Q: What does DFT (PBEsol) give for HgK₄P₂ (space group R3̄m)?
A: The me* is 0.29 m0.

Q: What does SCAN give for a two-dimensional structure of Bi₂GeTe₄?
A: The CBM depth below vacuum is 4.15 eV.

Task: estimate the DFT (PBEsol) result for ordered Sn₀.₅Si₀.₅O₂ (space group Cmmm).
Answer: compression modulus 241 GPa

Task: estimate the MACE-MPA-0 (machine-learned potential) result for C₅Ti₄W (space group R3̄m) ((0001) biaxial strain, ε = +0.8%).
Answer: strain energy per atom 2.334 meV per atom and average in-plane stress (σxx + σyy)/2 (tensile > 0) 4.514 GPa

Q: What does DFT (PBEsol) give for OPTa (space group P2₁/c) (remark: doubtful: it relaxed to a cell whose proportions differ from the given one's by over 8%)?
A: The density of states within about 0.4 eV of the Fermi energy is 0.381 states/eV per atom.

Q: What does DFT-LDA give for SbBr3 (space group C2/m) (-1.6% uniaxial strain along [100])?
A: The calculated band gap Eg is 2.06 eV.

Task: estimate the PET-OMAD-S (machine-learned potential) result for As₂GaSb (space group Pm).
Answer: wavenumber of the lowest-lying optical phonon at the Brillouin zone centre (negative if imaginary) 21.61 1/cm

When unstrained AgF (rocksalt, Fm-3m) is measured, the band gap is 2.8 eV (indirect).
Q: What does DFT-LDA give for rock-salt AgF (space group Fm-3m) (+1.2% uniaxial strain along [001])?
A: The calculated band gap Eg is 0.00 eV.

Task: estimate the PET-OMAD-S (machine-learned potential) result for ScGa2AlN4 (space group P-42m).
Answer: cell volume per atom 11.8 Å3/atom

Task: estimate the r2SCAN meta-GGA result for CaGe₂Pd₂ (space group I4/mmm) ((001) biaxial strain, ε = +1.5%).
Answer: density of states within about 0.2 eV of the Fermi energy 0.500 states/eV per atom, strain energy per atom 1.837 meV per atom and average in-plane stress (σxx + σyy)/2 (tensile > 0) 1.171 GPa

Task: estimate the mBJ result for wurtzite AlN (space group P63mc) (-1% uniaxial strain along [0001]).
Answer: directional harmonic mean hole mass ⟨1/mh*⟩⁻¹ 0.756 m0

Task: estimate the r2SCAN meta-GGA result for Ga5Al3S8 (space group P3m1) (remark: doubtful: it includes the strain energy of another functional's geometry).
Answer: ΔHf -0.89 eV atom⁻¹

As measured, unstrained CeO2 (Fm-3m) has a static permittivity of 26 (bulk).
Q: What does DFT (PBEsol) give for ceria (CeO₂) (space group Fm3̄m) ((111)-plane biaxial strain: +1.5%, cell clamped out of plane)?
A: The static dielectric constant ε0 is 32.1.

Q: What does HSE06@PBE give for ordered Ge₀.₂₅Si₀.₇₅ (space group P2/m) ((001) biaxial strain, ε = +1.6%) (remark: doubtful: a single step from semilocal orbitals may not be sound here)?
A: The calculated band gap Eg is 0.60 eV.

Q: What does revPBE give for Co₃Ir (space group Pmm2)?
A: The density of states within about 0.2 eV of the Fermi energy is 1.082 states/eV per atom, the spin polarization near the Fermi level is -21.86 % and the largest atomic spin magnetic moment is 1.845 Bohr magnetons.

Q: What does GLLB-SC give for Mo4SSeTe6 (space group Pm)?
A: The me* is 0.79 m0.

Task: estimate the DFT (PBE) result for Ga2AlP2As (space group P3m1).
Answer: C13 33.33 GPa, C33 153.0 GPa, C44 40.91 GPa, Poisson's ratio (Hill) 0.236, Vickers hardness (empirical model) 7.005 GPa and longitudinal wave velocity of the polycrystalline aggregate 5.903 km/s

Task: estimate the DFT (PBE) result for Co₂GeHo (space group Pnma).
Answer: ΔHf -0.39 eV atom⁻¹

Q: What does rigid-ion Morse (force field) give for SrSc2TiO6 (space group P4/mmm) (remark: without LO-TO splitting)?
A: The highest phonon wavenumber at q = 0 (without LO–TO splitting) is 925 1/cm.

Task: estimate the DFT-LDA result for Al₂BiLaO₆ (space group P4/nbm).
Answer: cell volume per atom 10.5 Å3/atom

Task: estimate the PET-OMat-S (machine-learned potential) result for HfMo₃Te₈ (space group Pm) (remark: doubtful: it includes the strain energy of another functional's geometry).
Answer: ΔHf -0.32 eV atom⁻¹

In experiments on Sc2O3 (Ia-3), the volume is 11.80 Å³/atom (diffraction).
Q: What does r²SCAN+rVV10 give for Sc2O3 (space group R3m)?
A: The cell volume per atom is 12.2 Å3/atom.

Task: estimate the rigid-ion Morse (force field) result for CaO₆Ti₂Zn (space group P4/mmm).
Answer: C44 111.2 GPa, Poisson's ratio (Hill) 0.255, longitudinal wave velocity of the polycrystalline aggregate 8.352 km/s, polycrystalline transverse sound velocity 4.788 km/s and Debye characteristic temperature from elastic data 706.2 K

Measurements on unstrained CaSe (Fm-3m) find a highest zone-centre phonon of 168 cm⁻¹ (single crystal, infrared reflection).
Q: What does rev-vdW-DF2 give for CaSe (space group Fm3̄m) (at the lattice parameters of PbSe) (remark: without LO-TO splitting)?
A: The highest phonon wavenumber at q = 0 (without LO–TO splitting) is 124 1/cm.

Task: estimate the GFN1-xTB (tight binding) result for Al₆As₃P₂Sb (space group Cm) (-0.8% uniaxial strain parallel to [001]).
Answer: wavenumber of the lowest-lying optical phonon at the Brillouin zone centre (negative if imaginary) 45.22 1/cm

Task: estimate the MS2 result for ScBiFe2O6 (space group R3) (no spin).
Answer: density of states within about 0.2 eV of the Fermi energy 0.556 states/eV per atom

Task: estimate the DFT-LDA result for Ga₂InO₆Sc (space group P3̄m1).
Answer: directional harmonic mean hole mass ⟨1/mh*⟩⁻¹ 2.109 m0

Q: What does SevenNet-0+D3(BJ) (machine-learned potential) give for ordered Ge₀.₅Si₀.₅O₂ (space group I4₁md)?
A: The ΔHf is -2.24 eV atom⁻¹.

Q: What does PET-OMat-S (machine-learned potential) give for a sheet of TiSe2?
A: The ΔHf is -1.11 eV atom⁻¹.

Q: What does DFT (PBEsol) give for RuRhNiAl3 (space group P4mm)?
A: The cell volume per atom is 12.7 Å3/atom.

Q: What does WC give for CrB (space group Cmcm)?
A: The density of states within about 0.2 eV of the Fermi energy is 0.673 states/eV per atom and the mean Fermi velocity ⟨vF⟩ is 3.373 10⁵ m/s.

Task: estimate the DFT (PBEsol) result for ordered Sn₀.₂Ge₀.₈Se (space group Cm).
Answer: crystal density 5.852 g/cc, mean nearest-neighbour (NN) spacing 2.680 Å, lattice constant a 6.887 Å, length of lattice vector b 19.92 Å, lattice parameter c 4.028 Å and β angle of the conventional unit cell 124.3 deg